Compound	Symmetry	Case	Theory	Bulk modulus [GPa]	experiment
Fe3Ni	Pm-3m	in the Fe3Pd lattice	SevenNet-l3i5 (machine-learned potential)	87	-
YTaB4	Pmmm	-	PET-OMAD-S (machine-learned potential)	217	-
Ba2ZrNbO6	Fm-3m	-	MACE-MPA-0 (machine-learned potential)	150	-
FeSbI	Pmn2_1	-	PBEsol+U	72	-
zinc blende GaSb	F-43m	-	LAK	53	bulk modulus = 57 GPa
Cs2AgInBr3Cl3	Cmcm	-	DFT-PBEsol	25	-
ordered GaTe0.5Se0.5	P3m1	-	MACE-MPA-0+D3(BJ) (machine-learned potential)	31	-
Ta4VC5	R-3m	-	PET-OMAD-S (machine-learned potential)	301	-
ordered Sc0.5In0.5N	P4/mmm	-	DFT-PBE	177	-
CsCl-type AlRu	-	-	optB88-vdW	200	bulk modulus = 208 GPa (polycrystal, experimental column of Table 8)
Ga2AlAs2P	I-4m2	-	DFT-PBE	68	-
LaPb3	Pm-3m	-	DFT-PBEsol	56	-
Pt	Fm-3m	-	DFT-PBE	250	bulk modulus = 277 GPa (isothermal)
W6PtAl	P-4m2	-	EAM (force field)	284	-
TlGaS2	I4/mcm	-	DFT (LDA)	43	-
rutile SnO2	-	pressure: 5 GPa	DFT (r2SCAN)	232	SnO2 (P42/mnm) at ambient pressure: bulk modulus = 205 GPa
rock salt TiN	-	-	DFT-PBE	279	bulk modulus = 277 GPa
TiSiC2	P3m1	-	SevenNet-l3i5 (machine-learned potential)	180	-
Pt3NiSi4	Pm	-	SevenNet-0 (machine-learned potential)	163	-
Pb4C3Ge	Amm2	-	MACE-MPA-0 (machine-learned potential)	67	-
TiSi2GeO8	P-1	-	MACE-MPA-0 (machine-learned potential)	241	-
Hf2TiS3Se3	P3m1	-	MACE-MPA-0+D3(BJ) (machine-learned potential)	40	-
GaAl2BN4	Ama2	-	PET-OMat-S (machine-learned potential)	216	-
ordered GaP0.25As0.75	Amm2	in the In4PAs3 lattice	DFT-PBEsol	20	-
TiMo3Co8	P-4m2	-	MACE-MPA-0 (machine-learned potential)	181	-
InAl2As3	P3m1	-	DFT-PBEsol	66	-
In4Se3S	P3m1	-	PET-OMAD-S+D3(BJ) (machine-learned potential)	36	-
MgAg2	Fd-3m	-	DFT-PBEsol	85	-
PbSnSe2	R-3m	in the PbSnS2 lattice	DFT-PBEsol	84	-
ordered InP0.75As0.25	Cm	-	DFT-PBEsol	64	-
Ni8CN	Fm-3m	-	MACE-MPA-0 (machine-learned potential)	211	-
ordered Ta0.5Nb0.5Te4	P422	-	DFT-PBEsol	39	-